Simulation summary

We ran HSE06 on nitrosonium tetrafluoroborate (Pnma) and found that its calculated least direct gap is 4.99 eV.
When CsReO4 (Cmc21) is calculated with PBE0, the calculated least direct gap is 7.08 eV, the density is 4.62 g/cm³ and the energy above competing phases is 8 meV/atom. When CsReO4 (orthorhombic H0_4, Pnma) is measured, the density is 4.99 g/cm³.
We ran HSE06 on Ba2YAlO5 (P21/m) and found that its calculated least direct gap is 5.11 eV and its calculated band gap with spin-orbit coupling is 5.09 eV.
When Cd5Te4S (R3m) is calculated with HSE06, the calculated least direct gap is 1.17 eV.
When Zn5HgTl4Te8 (C2) is calculated with HSE06, the calculated least direct gap is 1.73 eV.
When V2TiO7 (C2) is calculated with r2SCAN+U, the calculated least direct gap is 1.12 eV.
We ran HSE06 on Li2CuVSe2S2 (Pmn21) and found that its calculated least direct gap is 1.84 eV.
We ran HSE06 on AlLaBa3SiO8 (Pc) and found that its calculated least direct gap is 6.00 eV and its calculated band gap with spin-orbit coupling is 5.95 eV.
When Be2SiTe4 (I-42m) is calculated with HSE06, the calculated least direct gap is 1.82 eV.
We ran HSE06 on Li2O2 (C2/m) and found that its calculated least direct gap is 5.11 eV. In the lab, Li2O2 (P63/mmc) shows an optical gap of 3.0 eV (powder, 295 K, UV/Vis diffuse reflectance).
When GaLi2GeO3N (Pmn2_1) is calculated with HSE06, the calculated least direct gap is 3.41 eV and the density is 4.21 g/cm³.
When cubic boron arsenide is calculated with r2SCAN+rVV10, the calculated least direct gap is 3.43 eV. When it is measured, the smallest direct gap is 4.12 eV (298 K, ellipsometry).
When BaB2C2 (I4/mcm) is calculated with r2SCAN, the calculated least direct gap is 0.29 eV.
When InNaSb4 (Pnma) is calculated with HSE06, the calculated least direct gap is 0.76 eV.
We ran HSE06 on chalcopyrite zinc tin nitride (I-42d) and found that its calculated least direct gap is 1.20 eV and its calculated band gap with spin-orbit coupling is 1.20 eV.
We ran HSE06 on Ga8In4Zn2Li6Se12S5 (P-3m1) and found that its calculated least direct gap is 1.27 eV and its calculated band gap with spin-orbit coupling is 1.25 eV.
When RbGaO2 (Pbca) is calculated with HSE06, the calculated least direct gap is 4.94 eV.
When TaAgCs2Te4 (C2) is calculated with r2SCAN+rVV10, the calculated least direct gap is 1.70 eV.
When KTlTi2V2O10 (Pna21) is calculated with r2SCAN+U, the calculated least direct gap is 3.02 eV.
We ran HSE06 on Ga4Si2As2TeSe3 (P3m1) and found that its calculated least direct gap is 1.51 eV.
We ran HSE06 on ordered Ga0.25Al0.75P (Cm) and found that its calculated least direct gap is 2.48 eV and its calculated band gap with spin-orbit coupling is 2.36 eV.
We ran r2SCAN on GaCs3Sb2 (Immm) and found that its calculated least direct gap is 1.05 eV.
When SnIn2MgP4 (I-42m) is calculated with HSE06, the calculated least direct gap is 1.81 eV.
When W6BaO12 (R-3) is calculated with HSE06, the calculated least direct gap is 3.05 eV.